Computed values

r²SCAN run on YTaCo4B4 [P4/mmm, no. 123] finished: mass density = 8.64 g/cm³, energy above the lowest-energy combination of other phases = 40 meV per atom, atomization energy per atom = 6.02 eV/atom, density of states at the Fermi energy = 0.50 per eV per atom
r²SCAN run on MgPd5Te [P4/mmm, no. 123], (112)-oriented surface finished: surface energy σ = 1.13 J m⁻²
r2SCAN with the gap of HSE06, with independent particles run on ZrVF6 [Fm-3m, no. 225] finished: k_film(365 nm) = 0.93, n (film, λ = 365 nm) = 2.06
HSE run on NaAg3HfTe4 [P-43m, no. 215] finished: calculated Eg^dir = 2.97 eV, calculated band gap including spin-orbit coupling = 2.33 eV
strained cells' stresses (r2SCAN+rVV10) run on Sr5Sn2P6 [Pbam, no. 55] finished: AMSET input longitudinal modulus = 91 GPa
r²SCAN run on AgGaSiO4 [R3c, no. 161] (remark: without LO-TO splitting) finished: highest Γ-point phonon frequency = 1085 cm⁻¹
r²SCAN run on γ-TiCu, (102)-oriented surface finished: work function φ = 4.24 eV
r²SCAN run on Ra3CdO4 [R-3c, no. 167], (0001)-oriented surface finished: ionization potential (IP) = 2.95 eV
anisotropic Eliashberg theory in r2SCAN run on ScTi3N4 [R-3m, no. 166], spin-orbit: if heavy finished: anisotropic Eliashberg Tc (r2SCAN, with any spin-orbit correction) = 6.1 K
r²SCAN run on Pb2ZrTiO6 [R3, no. 146] finished: electronic contribution to the dielectric constant from r2SCAN = 6.12 [experiment: PbZr0.5Ti0.5O3 (perovskite, P4mm): electronic permittivity 5.64 (film, spectroscopic ellipsometry)]
Boltzmann equation in r2SCAN run on SrTi2Nb2O6 [P4/mmm, no. 123] finished: wave-like tunneling fraction of the lattice thermal conductivity at 300 K from the Boltzmann transport equation with r2SCAN = 5.97 %, mean fractional phonon linewidth at T = 300 K from r²SCAN Boltzmann transport calculations = 2.57 %
r2SCAN+rVV10 run on Sn3WO6 [C2/c, no. 15], (113)-oriented surface finished: surface energy σ = 0.32 J m⁻²
HSE06, with r2SCAN's spin-orbit correction run on Ba2OTe [P4/nmm, no. 129] finished: calculated band gap energy Eg of the photodiode material = 2.46 eV
HSE run on K3BP2 [C2/c] finished: calculated Eg^dir = 2.60 eV
r²SCAN run on Sr2Ir [Fm-3m, no. 225] finished: photon-energy span of the optically clear window above the lowest-lying plasmon mode = 0.24 eV, spectral width of the hyperbolic region = 0.00 eV, CIELAB chroma = 19, lightness L* = 65.5, a* = 19, b* = -5
r2SCAN+rVV10 run on SbSiTe3 [R3m] finished: heat of formation = 0.01 eV/atom